Simulation summary

LaVO4 (lanthanum orthovanadate) (space group P2_1/c) was studied in r2SCAN+D4 (remark: without LO-TO splitting), where its maximum zone-center phonon frequency (no LO-TO splitting) equals 901 1/cm. Measurements on it find a highest zone-centre phonon of 882 cm⁻¹ (single crystal, polarized Raman).

rocksalt rubidium fluoride (space group Fm-3m) was studied in DFT (LDA) (remark: without LO-TO splitting), where its maximum zone-center phonon frequency (no LO-TO splitting) equals 172 1/cm. Measurements on RbF (Fm-3m) find a highest zone-centre phonon of 156 cm⁻¹ (far-infrared reflection).

LHO pyrochlore was studied in revPBE+D3 (remark: without LO-TO splitting), where its maximum zone-center phonon frequency (no LO-TO splitting) equals 744 1/cm. Measurements on it find a highest zone-centre phonon of 755 cm⁻¹ (pyrochlore, powder, highest Raman-active mode, F2g, Raman spectroscopy).

Within MS2, tetragonal Na3PS4 (space group P-421c) (remark: without LO-TO splitting) is found to have a maximum zone-center phonon frequency (no LO-TO splitting) of 575 1/cm. In the lab, it shows a highest zone-centre phonon of 570 cm⁻¹ (powder, 100 K, Raman).

Within revPBE+D3, zinc-blende ZnSe (space group F-43m) (remark: without LO-TO splitting) is found to have a maximum zone-center phonon frequency (no LO-TO splitting) of 215 1/cm. Measurements on it find a highest zone-centre phonon of 207 cm⁻¹ (zincblende, Raman scattering).

calcite-type iron(III) borate was studied in BLYP (remark: without LO-TO splitting), where its maximum zone-center phonon frequency (no LO-TO splitting) equals 1138 1/cm.

Within LAK, AgAuTe4 (space group P2/c) (remark: without LO-TO splitting) is found to have a maximum zone-center phonon frequency (no LO-TO splitting) of 168 1/cm. In the lab, it shows a highest zone-centre phonon of 158 cm⁻¹ (300 K, polarized Raman).

Within r2SCAN+D4, orthorhombic potassium tetrathioantimonate (remark: without LO-TO splitting) is found to have a maximum zone-center phonon frequency (no LO-TO splitting) of 378 1/cm. As measured, K3SbS4 (Cmc21) has a highest zone-centre phonon of 390 cm⁻¹ (powder, Raman).

molybdite (molybdic anhydride) was studied in revPBE (remark: it relaxed far from the starting structure; without LO-TO splitting), where its maximum zone-center phonon frequency (no LO-TO splitting) equals 1017 1/cm. Experiment gives MoO3 (Pnma) a highest zone-centre phonon of 1004 cm⁻¹ (298 K, b_u Mo-O stretch, infrared).

Al2W3O12 (aluminium tungstate) (space group Pbcn) was studied in DFT-PBEsol (remark: without LO-TO splitting), where its maximum zone-center phonon frequency (no LO-TO splitting) equals 1039 1/cm.

Within DFT-r2SCAN, Nd2Zr2O7 (neodymium zirconium oxide) (space group Fd-3m) (remark: without LO-TO splitting) is found to have a maximum zone-center phonon frequency (no LO-TO splitting) of 752 1/cm.

Within HSEsol, diamond-cubic Ge (space group Fd-3m) (remark: without LO-TO splitting) is found to have a maximum zone-center phonon frequency (no LO-TO splitting) of 307 1/cm. When it is measured, the highest zone-centre phonon is 300.7 cm⁻¹ (diamond, single crystal, 298 K, Raman scattering).

B2 caesium chloride was studied in rVV10 (remark: without LO-TO splitting), where its maximum zone-center phonon frequency (no LO-TO splitting) equals 105 1/cm. When CsCl (Pm-3m) is measured, the highest zone-centre phonon is 101 cm⁻¹ (film, far-infrared transmission).

Bi2Mo2O9 (space group P21/c) was studied in r2SCAN+D3 (remark: D3 may have made this false; without LO-TO splitting), where its maximum zone-center phonon frequency (no LO-TO splitting) equals 922 1/cm.

Within r2SCAN+rVV10, wakefieldite-(Nd) (neodymium orthovanadate) (remark: without LO-TO splitting) is found to have a maximum zone-center phonon frequency (no LO-TO splitting) of 905 1/cm. Experiment gives it a highest zone-centre phonon of 871.1 cm⁻¹ (Raman).

Within rev-vdW-DF2, double perovskite Ba2MgWO6 (space group Fm-3m) (remark: without LO-TO splitting) is found to have a maximum zone-center phonon frequency (no LO-TO splitting) of 795 1/cm. Experimentally, it has a highest zone-centre phonon of 812 cm⁻¹ (powder, Raman).

Within LAK, HgCr2S4 (space group Fd-3m) (remark: without LO-TO splitting) is found to have a maximum zone-center phonon frequency (no LO-TO splitting) of 373 1/cm.

Within r2SCAN0, ZnWO4 (zinc tungsten oxide) (space group P2/c) (remark: without LO-TO splitting) is found to have a maximum zone-center phonon frequency (no LO-TO splitting) of 951 1/cm. As measured, ZnWO4 (P2/c) has a highest zone-centre phonon of 906.9 cm⁻¹ (Raman scattering).

Within DFT-HSE06, rocksalt lead monoselenide (remark: without LO-TO splitting) is found to have a maximum zone-center phonon frequency (no LO-TO splitting) of 28 1/cm. Experimentally, it has a zone-centre TO phonon of 44 cm⁻¹ (300 K).

Within vdW-DF2, K2CrO4 (space group Pnma) (remark: without LO-TO splitting) is found to have a maximum zone-center phonon frequency (no LO-TO splitting) of 904 1/cm.

1T-titanium(IV) selenide was studied in optB88-vdW (remark: without LO-TO splitting), where its maximum zone-center phonon frequency (no LO-TO splitting) equals 286 1/cm.

delafossite copper(I) ferrite was studied in revPBE+D3 (remark: without LO-TO splitting), where its maximum zone-center phonon frequency (no LO-TO splitting) equals 632 1/cm. In experiments on it, the highest zone-centre phonon is 692 cm⁻¹ (delafossite 3R rhombohedral, single crystal, 300 K, polarized micro-Raman).

Ta4AlC3 MAX phase was studied in r2SCAN, harmonic (remark: without LO-TO splitting), where its maximum zone-center phonon frequency (no LO-TO splitting) equals 680 1/cm. Experiment gives Ta4AlC3 (P63/mmc) a highest zone-centre phonon of 685 cm⁻¹ (α, highest Raman-active mode, E1g, Raman spectroscopy).

B3 aluminum monophosphide was studied in LAK (remark: without LO-TO splitting), where its maximum zone-center phonon frequency (no LO-TO splitting) equals 446 1/cm. Experiment gives AlP (F-43m) a zone-centre TO phonon of 54.6 meV, or 440 cm⁻¹ (300 K).

CsCl-type thallium monoiodide (space group Pm-3m) was studied in PET-OMat, harmonic, on a structure that the potential relaxed and DFT didn't (remark: too near zero to be told from an imaginary frequency; without LO-TO splitting), where its maximum zone-center phonon frequency (no LO-TO splitting) equals 5 1/cm. Experiment gives it a zone-centre TO phonon of 52 cm⁻¹ (CsCl type).

Within vdW-DF-cx, zircon-type scandium(III) phosphate (remark: without LO-TO splitting) is found to have a maximum zone-center phonon frequency (no LO-TO splitting) of 1056 1/cm.

Within r2SCANh, HgTe (space group F-43m) (remark: without LO-TO splitting) is found to have a maximum zone-center phonon frequency (no LO-TO splitting) of 102 1/cm. Measurements on HgTe (zinc blende, F-43m) find a highest zone-centre phonon of 116 cm⁻¹ (film, 1.5 K, resonant Raman scattering).

CsCl-type thallium monochloride was studied in rVV10 (remark: without LO-TO splitting), where its maximum zone-center phonon frequency (no LO-TO splitting) equals 62 1/cm. Measurements on it find a zone-centre TO phonon of 63.7 cm⁻¹ (CsCl type).

Within r2SCAN+U, harmonic, pyrophanite (manganese metatitanate) (space group R-3) (remark: without LO-TO splitting) is found to have a maximum zone-center phonon frequency (no LO-TO splitting) of 676 1/cm. Experimentally, it has a highest zone-centre phonon of 684 cm⁻¹ (ilmenite, ceramic, 300 K, Raman spectroscopy).

B1 rubidium chloride was studied in rVV10 (remark: without LO-TO splitting), where its maximum zone-center phonon frequency (no LO-TO splitting) equals 128 1/cm. In experiments on RbCl (Fm-3m), the highest zone-centre phonon is 118 cm⁻¹ (film, far-infrared transmission).

Within vdW-DF3-opt2, Cs2HfF6 (caesium hexafluorohafnate) (space group P-3m1) (remark: without LO-TO splitting) is found to have a maximum zone-center phonon frequency (no LO-TO splitting) of 577 1/cm.

Within OFR2, zinc-blende GaAs (space group F-43m) (remark: without LO-TO splitting) is found to have a maximum zone-center phonon frequency (no LO-TO splitting) of 266 1/cm. Experiment gives it a highest zone-centre phonon of 269 cm⁻¹ (far-infrared ellipsometry).